Calculated properties

monoclinic TmTiO3Cl in C2/m; r2SCAN; volume 14 Å³ per atom
orthorhombic SrOsSi2 in Cmcm; r2SCAN; volume 20 Å³ per atom
rhombohedral Ba7Hf6Nb2O24 in R-3m; HSE06; volume 14 Å³ per atom
Lu5Y6CuO18 in Cm; r2SCAN; volume 14 Å³ per atom
monoclinic Ti2Co2AlSi in P21/m; r2SCAN; volume 14 Å³ per atom
orthorhombic MgAl2GeO6 in Imma; HSE06; volume 10 Å³ per atom
monoclinic ZnMnF4 in P21/c; r2SCAN+U; volume 11 Å³ per atom
tetragonal Ta8SbSe in P4mm; r2SCAN; volume 19 Å³ per atom
wurtzite AlAs in P63mc; r2SCAN+rVV10; volume 23 Å³ per atom [experiment: AlAs (F-43m): volume = 22.67 Å³/atom (diffraction)]
monoclinic MgHgIn4Se8 in Pm; r2SCAN+rVV10; volume 27 Å³ per atom
CsAgHfTe3 in Cmcm; r2SCAN+rVV10; volume 33 Å³ per atom
trigonal Ba21OSe6S8F12 in P-31m; r2SCAN; volume 28 Å³ per atom
hexagonal CsScZr2N4 in P63/mmc; r2SCAN+rVV10; volume 14 Å³ per atom
monoclinic Hf11Ti35AlSi in Pm; r2SCAN; volume 18 Å³ per atom
Mg9In2O12 in C2/m; r2SCAN; volume 10 Å³ per atom
orthorhombic Ba5Nb2O9(O2) in Cmcm; r2SCAN; volume 16 Å³ per atom
trigonal Lu2MgAl4Te4S6 in P-3m1; HSE06+D3; volume 25 Å³ per atom
hexagonal SrNb3O6 in P-6; r2SCAN; volume 14 Å³ per atom
Cs5BiWO3 in Cmc21; r2SCAN+rVV10; volume 42 Å³ per atom
BiMg2ScO6 in R3; PBEsol; volume 12 Å³ per atom
orthorhombic KMgHfF7 in Cmcm; r2SCAN+rVV10; volume 13 Å³ per atom
Y3Ni2Si2I in P63/mmc; r2SCAN; volume 21 Å³ per atom
triclinic Cs3BaSiAsS3 in P1; HSE06+D3; volume 31 Å³ per atom
SrMgC4 in P42/nnm; r2SCAN; volume 21 Å³ per atom
rhombohedral Rb2ScInSe4 in R-3m; r2SCAN; volume 28 Å³ per atom
hexagonal NaAl2O2N in P63/mmc; r2SCAN; volume 9 Å³ per atom
tetragonal NaHf8Cu4Si8As4Te2Se2Cl in I4/mmm; r2SCAN+rVV10; volume 18 Å³ per atom
hexagonal Y7ThB16 in P6/mmm; LDA; volume 12 Å³ per atom
rhombohedral MgZn3O4 in R3m; HSE06; volume 12 Å³ per atom
Au3Zn2Al in P-3m1; r2SCAN; volume 16 Å³ per atom
CsLiNi12Sb2O18 in P-1; r2SCAN+U; volume 12 Å³ per atom
orthorhombic BaAgCuTe2 in Pnma; HSE06+D3; volume 26 Å³ per atom